DFT results

formula, space group, case, method, remark, result, expt.
zinc-blende SiGe, "F-43m, #216", at 1 GPa, GFN1-xTB (tight binding), without LO-TO splitting, highest zone-center phonon frequency 340 cm⁻¹, "Si0.5Ge0.5 (diamond-type random alloy, Fd-3m): highest zone-centre phonon = 490 cm⁻¹ (film, 300 K, Raman scattering)"
Cd2Zn3Se4Te, Imm2, +3% biaxial strain in the (001) plane, r²SCAN+D4, -, mean electron effective mass 0.11 electron masses, -
trigonal Mo3Nb2TiN6, "P3m1, #156", +6.75% shear strain between [11-20] and [1-100], DFT (PBE), -, density of states within about 0.4 eV of the Fermi level 0.423 states/eV per atom, -
tetragonal AlInSb2, "P-4m2, #115", -0.5% uniaxial strain along [100], DFT (PBEsol), -, lowest optical phonon at the zone centre (negative if imaginary) 46.45 cm⁻¹, -
Heusler AlFe2V, -, -, HSE06 hybrid DFT, -, calculated smallest direct gap 1.405 eV, -
bismuth(III) chloride (BiCl3), -, "isolated sheet, on the lattice of YCl3", DFT (PBE), -, mean distance to the nearest neighbour 2.743 Å; height between the outermost atoms 3.169 Å; mean distance from the Bi site to its 6 nearest neighbours 2.743 Å, -
1T-iron dichloride, -, -3% biaxial strain in the (0001) plane, r2SCAN meta-GGA, -, density of states within about 0.2 eV of the Fermi level 0.581 states/eV per atom; mean Fermi velocity 1.902 10⁵ m/s; spin polarisation near the Fermi level -100 %; largest spin moment on one atom 3.583 μB, "unstrained FeCl2 (hexagonal, R-3m): ordered moment = 4.4 μB (for Fe, neutron diffraction)"
trigonal Hg6SeTe5, "P3m1, #156", +2.4% shear strain between [1-100] and [0001], DFT-LDA, -, energy relative to the unstrained cell 0.731 meV/atom; shear stress 0.296 GPa, -
LiNbO2, P63/mmc, +1% biaxial strain in the (11-20) plane, optB88-vdW, -, calculated band gap 1.62 eV, -
rock-salt indium mononitride, -, -, WC, -, volume 12.5 Å³ per atom, InN (P63mc): volume = 15.39 Å³/atom (diffraction)
hexagonal SnSeTe, "P63mc, #186", at 1 GPa, vdW-DF-C09, -, density of states within about 0.2 eV of the Fermi level 0.616 states/eV per atom, -
orthorhombic VMo3Se8, "Pmm2, #25", +1.5% shear strain between [001] and [010], GFN1-xTB (tight binding), doubtful: it relaxed to a cell whose proportions differ from the given one's by over 8%, density of states within about 0.4 eV of the Fermi level 0.528 states/eV per atom; energy relative to the unstrained cell -0.050 meV/atom; shear stress -0.022 GPa, -